Crystal & Space group & experiment & Theory & Result \\
\hline
IrRuFe & Imm2 & - & r²SCAN & maximum local spin magnetic moment μ$_{spin}$ within a sphere 2.92 μ_B \\
quadruple perovskite Fe$_{4}$Cu$_{3}$LaO$_{12}$ & - & ordered moment = 4 μB (for Fe, 50 K, neutron powder diffraction) & r2SCAN+U & maximum local spin magnetic moment μ$_{spin}$ within a sphere 3.92 μ_B; min E(other magnetic orders) − min E(altermagnetic orders) -52 meV per magnetic atom \\
InGdTe$_{2}$ & R-3m & - & r2SCAN+rVV10 & maximum local spin magnetic moment μ$_{spin}$ within a sphere 7.04 μ_B \\
GaZn$_{3}$Ti$_{4}$ & Pmmm & - & r²SCAN & maximum local spin magnetic moment μ$_{spin}$ within a sphere 0.82 μ_B \\
MnSiON & Pca2$_{1}$ & - & r²SCAN & maximum local spin magnetic moment μ$_{spin}$ within a sphere 3.60 μ_B; min E(other magnetic orders) − min E(altermagnetic orders) -0.7 meV per magnetic atom \\
CoY$_{6}$Te$_{5}$ & C2/m & - & r2SCAN+rVV10 & maximum local spin magnetic moment μ$_{spin}$ within a sphere 0.63 μ_B \\
indium manganite & P6$_{3}$/mmc & MnInO3 (P63cm): ordered moment = 3.25 μB (for Mn, at 1.5 K, by neutron diffraction, on a powder) & r2SCAN+U & maximum local spin magnetic moment μ$_{spin}$ within a sphere 3.25 μ_B \\
RhCo$_{2}$Si$_{2}$ & P4/mbm & - & r²SCAN & maximum local spin magnetic moment μ$_{spin}$ within a sphere 0.57 μ_B; average spin splitting within 1 eV below the valence band maximum 0.067 eV; splitting between spin-up and spin-down bands averaged over the bottom 1 eV of empty states 0.094 eV; min E(other magnetic orders) − min E(altermagnetic orders) 1.0 meV per magnetic atom \\
MnSc$_{5}$ & C2/m & - & r²SCAN & maximum local spin magnetic moment μ$_{spin}$ within a sphere 3.97 μ_B \\
Mo$_{2}$FeCsO$_{8}$ & P-3 & - & r2SCAN+U & maximum local spin magnetic moment μ$_{spin}$ within a sphere 4.05 μ_B \\
Mn$_{2}$SrRb$_{3}$F$_{9}$ & P-3m1 & - & r2SCAN+U & maximum local spin magnetic moment μ$_{spin}$ within a sphere 4.24 μ_B \\
Al$_{2}$ZnCo$_{5}$B$_{2}$ & P4/mbm & - & r²SCAN & maximum local spin magnetic moment μ$_{spin}$ within a sphere 0.45 μ_B; average spin splitting within 1 eV below the valence band maximum 0.023 eV; splitting between spin-up and spin-down bands averaged over the bottom 1 eV of empty states 0.033 eV; maximum current spin polarization 20 %; min E(other magnetic orders) − min E(altermagnetic orders) 0.2 meV per magnetic atom \\
HgCuNa$_{2}$Cl$_{6}$ & P1 & - & r2SCAN+U+rVV10 & maximum local spin magnetic moment μ$_{spin}$ within a sphere 0.58 μ_B \\
Rh$_{4}$Fe & C2/m & - & r²SCAN & maximum local spin magnetic moment μ$_{spin}$ within a sphere 3.30 μ_B \\
Mn$_{2}$Sc$_{5}$C$_{7}$ & Cmmm & - & r²SCAN & maximum local spin magnetic moment μ$_{spin}$ within a sphere 2.00 μ_B \\
Ti6AuZn5 & Cmmm & - & r²SCAN & maximum local spin magnetic moment μ$_{spin}$ within a sphere 0.75 μ_B \\
Ga$_{3}$Rh$_{4}$Co & Pmmm & - & r²SCAN & maximum local spin magnetic moment μ$_{spin}$ within a sphere 2.17 μ_B \\
MoMnN$_{2}$ & Pbcm & - & r²SCAN & maximum local spin magnetic moment μ$_{spin}$ within a sphere 3.81 μ_B; min E(other magnetic orders) − min E(altermagnetic orders) -224 meV per magnetic atom \\
Na$_{2}$VCO$_{7}$S & P2$_{1}$/m & - & r2SCAN+U & maximum local spin magnetic moment μ$_{spin}$ within a sphere 2.24 μ_B \\
CoTiSi & P-62m & - & r²SCAN & maximum local spin magnetic moment μ$_{spin}$ within a sphere 0.99 μ_B; average spin splitting within 1 eV below the valence band maximum 0.005 eV; splitting between spin-up and spin-down bands averaged over the bottom 1 eV of empty states 0.008 eV; maximum current spin polarization 0.0 %; min E(other magnetic orders) − min E(altermagnetic orders) 8.8 meV per magnetic atom \\
OsTlBr$_{6}$ & C2/c & - & r2SCAN+rVV10 & maximum local spin magnetic moment μ$_{spin}$ within a sphere 1.58 μ_B; min E(other magnetic orders) − min E(altermagnetic orders) -18 meV per magnetic atom \\
Zn$_{11}$Eu & I4$_{1}$/amd & - & r²SCAN & maximum local spin magnetic moment μ$_{spin}$ within a sphere 6.81 μ_B \\
Fe$_{5}$NbTi$_{4}$ & P4/mmm & - & r²SCAN & maximum local spin magnetic moment μ$_{spin}$ within a sphere 1.40 μ_B \\
Co$_{3}$NiTlO$_{8}$ & C2/m & - & r2SCAN+U & maximum local spin magnetic moment μ$_{spin}$ within a sphere 1.08 μ_B \\
monoclinic sodium nickel oxide & - & ordered moment = 1 μB (monoclinic Jahn-Teller distorted layered structure, powder, for Ni, neutron diffraction) & r2SCAN+U & maximum local spin magnetic moment μ$_{spin}$ within a sphere 0.99 μ_B \\
AlMnGd$_{3}$S$_{7}$ & P6$_{3}$ & - & r²SCAN & maximum local spin magnetic moment μ$_{spin}$ within a sphere 6.98 μ_B; min E(other magnetic orders) − min E(altermagnetic orders) -0.5 meV per magnetic atom \\
Ce$_{2}$SiBr$_{2}$ & R-3m & - & r2SCAN+rVV10 & maximum local spin magnetic moment μ$_{spin}$ within a sphere 1.01 μ_B \\
Pt$_{2}$Pd$_{6}$Cr & P-1 & - & r²SCAN & maximum local spin magnetic moment μ$_{spin}$ within a sphere 3.14 μ_B \\
MnCrP$_{2}$ & Pmc2$_{1}$ & - & r²SCAN & maximum local spin magnetic moment μ$_{spin}$ within a sphere 3.00 μ_B; average spin splitting within 1 eV below the valence band maximum 0.083 eV; splitting between spin-up and spin-down bands averaged over the bottom 1 eV of empty states 0.052 eV; maximum current spin polarization 20 %; min E(other magnetic orders) − min E(altermagnetic orders) 13 meV per magnetic atom \\
PdVSi & Pnma & - & r²SCAN & maximum local spin magnetic moment μ$_{spin}$ within a sphere 1.90 μ_B; min E(other magnetic orders) − min E(altermagnetic orders) -112 meV per magnetic atom \\
CoFeZrSc & F-43m & - & r²SCAN & maximum local spin magnetic moment μ$_{spin}$ within a sphere 1.44 μ_B \\
CrO$_{2}$F$_{4}$ & P-1 & - & r2SCAN+rVV10 & maximum local spin magnetic moment μ$_{spin}$ within a sphere 1.68 μ_B \\